La2CSe [R-3m] / PET-OMat-S (machine-learned potential) / volume 24.8 Å³ per atom
scheelite-type CaMoO4 [I41/a] / DFT-r2SCAN / volume 13.0 Å³ per atom; vs measured: volume = 12.98 Å³/atom (diffraction)
YScCu2O2Se2 [P4mm] / DFT-r2SCAN / volume 15.6 Å³ per atom
Ta2WS5Se [Cm] / rVV10 / volume 19.9 Å³ per atom
Cd4Hg2S3Te3 [Cm] / DFT-HSE06 / volume 30.3 Å³ per atom
Ag4CuNi4 [C2/m] / EAM (force field) / volume 14.3 Å³ per atom
Co4In3Sn4Pb [Amm2] / DFT-r2SCAN / volume 18.5 Å³ per atom
Ga4AsP2Bi [P-42m] / DFT (LDA) / volume 23.1 Å³ per atom
BaTiS4 [C2/c] / r2SCAN+D3(BJ) / volume 27.4 Å³ per atom
CaBi [P4/mmm] / DFT-PBEsol / volume 29.7 Å³ per atom
BaIr2As2 [I4/mmm] / MACE-MPA-0 (machine-learned potential) / volume 22.1 Å³ per atom
PbCdOCl2 [P2_1/c] / DFT-PBEsol / volume 22.3 Å³ per atom